Simulation summary

PbSnMoO6 [P312] was studied in GW (G₀W₀@PBE), where its theoretical smallest direct gap equals 1.975 eV.

When Ba0.5Sr0.5TiO3 (alloy, Pm-3m) is measured, the smallest direct gap is 3.96 eV (film, optical transmittance). Within hybrid DFT (HSE06), ordered Ba0.5Sr0.5TiO3 [P4/mmm] is found to have a theoretical smallest direct gap of 3.448 eV.